1. hexagonal close-packed Ni(0001) surface, 18.1 Å thick: GGA-PBEsol net magnetic moment μ 0.6 μB/atom
2. B2NP(11-20) surface (R3m), 10.1 Å thick: rSCAN EA 4.7 eV
3. CsYCdSe3 (Cmcm): GGA-PBE a 4.302 Å, unit cell dimension b 16.36 Å, cell parameter along the c axis 11.21 Å, density 4.809 g/cc, average nearest-neighbor distance 2.865 Å, Se–neighbour distance averaged over the 3 closest atoms 2.811 Å [observed: a = 4.239, b = 15.819, c = 11.064 Å (153 K, diffraction, on the paper's own axes), density = 5.114 g/cm³ (orthorhombic, 153 K, calculated from X-ray cell)]
4. Ni5Pt3Si8 (Cm): r²SCAN average DOS within approximately ±0.4 eV of the Fermi level 0.294 states/eV per atom
5. MoS3TeW (P3m1), neutral antisite sulfur on the tellurium sublattice, calculated in a cell of 24 atoms: HSE06@PBE theoretical largest energy gap near the Fermi level 0.989 eV, theoretical occupied-unoccupied gap 0.989 eV
6. ordered Hg0.25Zn0.75S (P-4m2), neutral antisite mercury on the zinc sublattice (site 1 of 2), (001) biaxial strain ε = +1.2% (indexed on the ordered crystal's axes), 32 atoms per cell, elemental reference states: GGA-PBEsol defect formation enthalpy ΔH_f 1.3 eV
7. Ca2CuO3, (001) slab, with a thickness of about 12 Å: GGA-PBEsol (remark: doubtful) average DOS within approximately ±0.2 eV of the Fermi level 0.113 states/eV per atom
8. ordered Hg0.5Mg0.5S (P3m1), gallium on the mercury site, x_Ga = 11.1%: GGA-PBEsol a 4.104 Å, cell parameter along the c axis 6.553 Å, mean distance between the dopant and its 4 nearest neighbours 2.313 Å, relative change in volume per atom -0.440 %